| crystal | space group | case | method | result | experimental value |
|---|---|---|---|---|---|
| ZrMo3S8 | Pmm2, #25 | -2.4% biaxial strain in the (010) plane | PBE+D3(BJ) | E(ε) − E(0) 17.06 meV/atom; mean in-plane stress (negative in compression) -6.327 GPa | - |
| PtCu2 | P-3m1, #164 | +0.5% biaxial strain in the (0001) plane | DFT (PBE) | theoretical band-gap energy 0.00 eV | - |
| InGa2SbAs2 | P3m1 | - | DFT (PBEsol) | E_form -0.18 eV per atom | - |
| Sc2In2AlN5 | R3m, #160 | +1.6% biaxial strain in the (0001) plane | DFT (PBEsol) | unit-cell parameter a 3.214 Å; unit-cell parameter c 38.38 Å; crystallographic density D_x 6.045 g cm⁻³; mean nearest-neighbor separation 2.232 Å; minimum distance from Sc to its nearest neighbors 2.234 Å; longest Sc–neighbour distance in the first coordination sphere 2.262 Å | - |
| face-centered cubic germanium | - | at 1.5 GPa | DFT (PBE) | cell volume per atom 19.6 Å³ per atom | Ge (Fd-3m) at ambient pressure: volume = 22.63 Å³/atom (diffraction) |
| Mo3WSe8 | Imm2, #44 | - | DFT-LDA | theoretical band-gap energy 0.90 eV | - |
| In2GaP3 | P3m1, #156 | +1.5% biaxial strain in the (0001) plane | DFT (PBEsol) | perpendicular strain ε_⊥ along the (0001) normal -0.820 % | - |
| SnGe3O4 | Pm, #6 | - | rev-vdW-DF2 | cell volume per atom 16.7 Å³ per atom | - |
| ZrTaCu2 | P4mm, #99 | +3% biaxial strain in the (001) plane | DFT (PBEsol) | perpendicular strain ε_⊥ along the (001) normal -4.823 % | - |
| Zr3CN | R3c | +1% biaxial strain in the (10-10) plane | DFT-LDA | cell volume per atom 14.4 Å³ per atom | - |
| bismuth iron oxide | R3m, #160 | - | revTPSS | hole effective mass (harmonic mean over directions) 1.124 mₑ; maximum site-projected spin moment 3.767 Bohr magnetons | BiFeO3 (R3c): ordered moment = 3.9 μB (for Fe, give or take 0.2, including the spin that spreads onto neighbouring oxygen, at 5 K, by inelastic neutron scattering, on a single crystal) |
| GaAlB2N4 | Cm | - | GW (G0W0@PBE) | theoretical band-gap energy 5.42 eV | - |